Simulation summary

At the rev-vdW-DF2 level, LiGeP [P6<sub>3</sub>mc] shows a total magnetic moment per atom of 0.00 Bohr magnetons per atom.
According to r2SCAN+U, Rb4VO3Br2 [Cmcm] has an average volume per atom of 29.9 Å³ per atom.
According to DFT (PBE), stannite SnMnCu<sub>2</sub>Se<sub>4</sub> has an average volume per atom of 24.2 Å³ per atom.
At the HSE06+D3 level, MgSr<sub>2</sub>Br<sub>6</sub> [R-3] shows a theoretical band gap of 5.33 eV.
At the r2SCAN+U level, K<sub>3</sub>Fe<sub>2</sub>P<sub>3</sub>O<sub>12</sub> [C2/c] shows an enthalpy of formation of -2.38 eV per atom.
According to DFT (r2SCAN), ReW<sub>2</sub>BC [Cmcm] has an enthalpy of formation of -0.09 eV per atom.
At the r2SCAN+rVV10 level, AcKRb<sub>2</sub>Cl<sub>6</sub> [Fm-3m] shows an enthalpy of formation of -2.43 eV per atom.
Experiment gives MoF3 (Pm-3m) a volume of 14.81 Å³/atom (diffraction). According to r2SCAN+U, MoF3 [Cmmm] has an average volume per atom of 18.2 Å³ per atom.
At the r2SCAN+U level, Ni<sub>3</sub>LiK<sub>2</sub>O<sub>8</sub> [Pm] (remark: the magnetic order is undecided) shows a total magnetic moment per atom of 0.07 Bohr magnetons per atom.
According to r2SCAN+rVV10, PbMgF6 [R3] has a shear modulus of elasticity of 10 GPa and a Young's modulus (Y) of 27 GPa.
At the r2SCAN+rVV10 level, OsLa<sub>2</sub>I<sub>2</sub> [P-3m1] shows an enthalpy of formation of -0.90 eV per atom.
At the r2SCAN+rVV10 level, CdCN<sub>2</sub> [R-3m] shows a density ρ of 4.86 g/cm3, an E<sub>hull</sub> (compound itself excluded from the hull) of -27 meV atom⁻¹ and an atomization energy per atom of 4.71 eV per atom.
Measurements on AlN (P63mc) find a band gap of 6.2 eV (adamantine, 300 K). According to DD-RSH-CAM, AlN has a theoretical band gap of 6.47 eV.
At the RPBE against the same mixture level, Mo<sub>6</sub>PbS<sub>8</sub> Chevrel phase (compare: mixture) shows a RPBE energy relative to the mixture of competing phases of 41 meV atom⁻¹.
According to LDA against the same mixture, Ti2FeRh5B2 [P4/mbm] (compare: mixture) has an E(compound) − E(competing-phase mixture) in DFT-LDA of 69 meV atom⁻¹.
At the DFT (r2SCAN) level, BeNi<sub>6</sub>W [P4/mmm] shows a density ρ of 10.58 g/cm3, an atomization energy per atom of 5.08 eV per atom and a density of states at the Fermi level of 0.236 per eV per atom.
According to DFT (r2SCAN), Au<sub>7</sub>B [R-3] (treated as non-magnetic) has a bulk modulus K of 144 GPa.
According to r2SCAN+rVV10, TaLaON<sub>2</sub> [I2<sub>1</sub>2<sub>1</sub>2<sub>1</sub>] has an average volume per atom of 13.2 Å³ per atom.
According to DFT (r2SCAN), AlNaGe<sub>2</sub>As<sub>4</sub> [I-4] has a total magnetic moment per atom of 0.00 Bohr magnetons per atom.
According to r2SCAN+D4, U2RhBi2 [Pn-3m] has a largest atomic magnetic moment of 2.35 μ_B, a spontaneous magnetization of 0.39 T, a magnitude of the spin polarization at the Fermi level of 56 % and an energy of the lowest non-ferromagnetic order relative to the ferromagnetic state of 32 meV per magnetic atom.
At the r2SCAN+rVV10 level, Fe<sub>4</sub>Cu<sub>2</sub>Tl<sub>4</sub>O<sub>9</sub> [P-1] shows an enthalpy of formation of -1.20 eV per atom.
According to DFT (r2SCAN), Y<sub>4</sub>SrBa<sub>2</sub>O<sub>9</sub> [R3] has an enthalpy of formation of -3.46 eV per atom.
According to r2SCAN+U, Cr<sub>2</sub>B<sub>2</sub>O<sub>5</sub> [P-1] has a theoretical direct band gap of 2.06 eV.
At the DFT (r2SCAN) level, MnPbF<sub>6</sub> [R-3m] shows an average volume per atom of 12.7 Å³ per atom.
In experiments on AlO2H (diaspore, Pnma), the density is 3.44 g/cm³ (single crystal). According to DFT (PBE), δ-AlO<sub>2</sub>H [Pnnm] has a density ρ of 3.51 g/cm3, an E<sub>hull</sub> (compound itself excluded from the hull) of 49 meV atom⁻¹ and an atomization energy per atom of 5.22 eV per atom.
At the r2SCANh level, BiAcRa<sub>2</sub>O<sub>6</sub> [C2/m] shows a theoretical direct band gap of 3.77 eV, a density ρ of 9.03 g/cm3 and an E<sub>hull</sub> (compound itself excluded from the hull) of -77 meV atom⁻¹.
In experiments on Mn0.50Zn0.50 (alloy, β1, CsCl type, Pm-3m), the ordered moment is 3.4 μB (for Mn, canted, total Mn moment, neutron diffraction). According to DFT (r2SCAN), B2 ZnMn has a largest atomic magnetic moment of 3.82 μ_B, a spontaneous magnetization of 0.00 T, a magnitude of the spin polarization at the Fermi level of 0.0 % and an energy of the lowest non-ferromagnetic order relative to the ferromagnetic state of -26.7 meV per magnetic atom.
At the r2SCAN+rVV10 level, KFrS<sub>3</sub> [Cmc2<sub>1</sub>] shows an enthalpy of formation of -0.96 eV per atom.
At the an optimally tuned hybrid (PBE-based, with a spin-orbit correction) level, LiCaAs [Pnma] shows a theoretical difference between the minimum direct gap and the fundamental gap with the optimally tuned hybrid functional of 0.00 eV.
According to r2SCAN+rVV10, ordered Hg<sub>0.5</sub>Zn<sub>0.5</sub>Te [I-42d] has a density ρ of 6.94 g/cm3, an E<sub>hull</sub> (compound itself excluded from the hull) of 3 meV atom⁻¹ and an atomization energy per atom of 2.20 eV per atom.
According to DFT (r2SCAN), CaLiN [Pnma] has a shear modulus of elasticity of 43.3 GPa and a Young's modulus (Y) of 109 GPa.
At the r2SCAN+rVV10 level, TiCu<sub>3</sub>CsS<sub>4</sub> [P2<sub>1</sub>/m] shows a density ρ of 4.25 g/cm3, an E<sub>hull</sub> (compound itself excluded from the hull) of 3 meV atom⁻¹ and an atomization energy per atom of 4.37 eV per atom.